formula; symmetry; system; functional; average volume per atom [Å^3/atom]; observed
NiAu6Ta; P4/mmm; -; vdW-DF2; 19.2; -
AuAgCa2As2; Pmmn; -; GGA-PBEsol; 21.8; -
NiCo4Si5; P4/m; -; GGA-PBEsol; 10.5; -
In5GaAs3Sb3; Pmm2; uniaxial strain ∥ [100]: +3.6%; N12; 30.8; -
C24H12B2N4S4; P-1; P = 1 GPa; r2SCAN+D4; 11.4; C24H12B2N4S4 (P-1) at ambient pressure: volume = 12.65 Å³/atom (173 K, diffraction)
WFeP2; P-6m2; -; GGA-PBEsol; 12.9; -
Ag3AuIn5Sn3; Cm; -; HSE; 24.7; -
Cu8W; I4/mmm; -; BEEF-vdW; 12.9; -
cubic Laves phase Cr2Ta; -; -; HSE; 13.5; Cr2Ta (P63/mmc): volume = 14.11 Å³/atom (diffraction)
Sr2CN2Cl2; P-3m1; -; rSCAN; 23.6; Sr2CN2Cl2 (C2/m): volume = 20.98 Å³/atom (diffraction)
C12H16CdN2S8; C2/m; -1.6% (010) biaxial strain; r2SCAN+D3(BJ); 13.4; -
Rb2LiAuH6; I4/mmm; +1% uniaxial strain along [100]; r²SCAN; 16.0; -
Ga2Co3Mn; P-3m1; uniaxial strain ∥ [1-100]: -1.2%; r²SCAN; 11.5; -
Ta3O8; Pmma; -1.5% uniaxial strain along [010]; GGA-PBEsol; 13.3; unstrained Ta3O8 (Pmma): volume = 13.02 Å³/atom (diffraction)
Cu4CdCaO6; Pmm2; -0.5% (001) biaxial strain; PET-MAD-S 1.6 (machine-learned potential); 11.9; -
W8SiC3; R-3m; -; r²SCAN; 13.4; -
CuSrBaP2; Cmc2_1; +2% (001) biaxial strain; r²SCAN; 27.6; -
TaMo3S7Se; P3m1; -; r2SCAN+D3(BJ); 18.6; -
NiCuCl6; R-3; -; GGA-PBEsol; 19.1; -
CsCaSbCl6; P312; -; GGA-PBEsol; 35.5; -
Fe6Mg2SnPb3; Imm2; at 9 GPa; MACE-MPA-0 (machine-learned potential); 17.5; -
orthorhombic LaTiO3; Pnma; +1.6% uniaxial strain along [001]; GGA-PBEsol; 12.1; unstrained LaTiO3 (Pnma): volume = 12.52 Å³/atom (diffraction)
Ni5Pt2Co; I4/mmm; uniaxial strain ∥ [001]: +0.75%; EAM (force field); 11.7; -
BiBa2Br; R-3m; -2% (0001) biaxial strain; HSE; 43.1; -